Calculations on rhombohedral ytterbium oxychloride (R3̄m, No. 166) (external pressure of 2 GPa) with r²SCAN+D3(BJ) (remark: without LO-TO splitting) yield an ω_max(Γ) of 473 cm⁻¹.
With PET-OMAD-S (machine-learned potential), we obtain for Ba4PbTeSe4 (I4/m) a compression modulus of 38 GPa.
Calculations on monoclinic SnGeSi₈ (Cm, No. 8) with GFN1-xTB (tight binding) yield an isotropic shear modulus μ (Hill approximation) of 40.49 GPa, a Young's modulus E in the Hill approximation of 104.4 GPa, a Γ-point frequency of the computational cell's topmost phonon branch of 463.7 cm⁻¹, a mixing energy relative to GeSi₄ and SnSi₄ in the C2/m structure of -16.47 meV per atom, a Poisson's ratio from the Hill-averaged bulk and shear moduli of 0.289 and a theoretical Vickers hardness (Hv, empirical model) of 6.114 GPa.
Calculations on monoclinic InZn₂ (C2/m, No. 12) with DFT (r2SCAN) yield an average volume per atom of 18 A^3/atom.
In the lab, BaS3 (P-421m) shows an optical gap of 2.6 eV (give or take 0.1, at room temperature, from a Tauc plot of transmittance, on a polycrystalline film). With GLLB-SC, we obtain for orthorhombic barium trisulfide (Aea2, No. 41) (under uniaxial strain of +2.4% in the [010] direction) a calculated lowest direct band-gap energy E_dir of 2.417 eV.
Calculations on tetragonal Fr₂AuScBr₂Cl₄ (I4/mmm, No. 139) with DFT-LDA yield a calculated lowest direct band-gap energy E_dir of 2.456 eV.
Calculations on monoclinic KAgB₂O₄ (Cm, No. 8) with DFT (r2SCAN) yield a mean high-frequency relative permittivity of 2.573 and a directionally averaged long-wavelength refractive index of 1.604.
Calculations on hexagonal ScAl₃O₆ (P6̄m2, No. 187) with SevenNet-l3i5 (machine-learned potential) yield a compression modulus of 201 GPa.